compound; symmetry; case; theory; volume per atom [Å³ per atom]; expt.
BaCuFeO3; P4/nmm; -; r²SCAN+U; 14; -
calcium chloride; Fm-3m; -; r²SCANh; 25; CaCl2 (Pnnm): volume = 28.09 Å³/atom (diffraction)
NiInGe; P21/m; -; DFT (r2SCAN); 18; -
Y2BC2H; Pnma; -; DFT (r2SCAN); 14; -
BaCaGe2O6; P-1; without spin polarization; DFT (r2SCAN); 15; -
InTa3N6; Ia-3; -; DFT (r2SCAN); 12; -
KTiS2; R-3m; -; hybrid DFT (HSE06); 22; -
GdAlO2; P21/m; -; DFT (r2SCAN); 16; -
Rb2La6SnGeTe6; Fm-3m; -; r²SCAN+rVV10; 36; -
ScGaTiO5; P21/c; without spin polarization; r²SCAN+U; 12; -
Pr2RhPt3; R-3m; -; DFT (r2SCAN); 19; -
manganese sulfide; P63/mmc; -; r²SCAN+rVV10; 17; MnS (F-43m): volume = 21.95 Å³/atom (diffraction)
Co2CuAl3; P-3m1; -; DFT (r2SCAN); 12; -
V3NiSb5; C2/m; -; r²SCAN+rVV10; 20; -
Ru2Cu3; P2/m; -; DFT (r2SCAN); 12; -
YPdRuO5; P21/c; -; DFT (r2SCAN); 12; -
Ce6Fe2Ga; C2/m; -; DFT (r2SCAN); 23; -
Cu2SiO3(SeO3); C2; -; r²SCAN+rVV10; 12; -
YRu3P4; Cmcm; -; r²SCAN+rVV10; 16; -
CuHfSnO5; Cmc21; -; r²SCAN+rVV10; 11; -
Ba8Cu3Nb5O24; Amm2; -; DFT (r2SCAN); 14; -
WMn2AlC; P4/mmm; -; DFT (r2SCAN); 13; -
Al2SnO5; Pnna; -; r²SCAN+rVV10; 10; -
PdCr2Se4; C2/m; -; r²SCAN+rVV10; 19; -
RbTlBiF6; P21/c; -; DFT (r2SCAN); 18; -
majindeite (Mg2Mo3O8); -; -; r²SCANh; 11; volume = 10.93 Å³/atom (293 K, diffraction)
SrCoO2F; P4/nmm; -; r²SCAN+U; 14; -
Al2O(P2O7); C2/c; -; DFT (r2SCAN); 12; Al2O(P2O7) (P3121): volume = 12.86 Å³/atom (diffraction)
Ti5V6O16; R-3m; -; r²SCAN+U; 11; -
Ti3PtP2; Pmma; -; r²SCAN+rVV10; 16; -
G-phase Ti6Co16Si7; -; -; DFT (r2SCAN); 12; -
LiBaNi2Al4O11; R-3m; -; DFT (r2SCAN); 10; -